Mn4C (Pm-3m): theory against experiment

Lattice constant a: calculated: r²SCAN 3.937 Å | expt.: 3.873 Å (X-ray powder diffraction)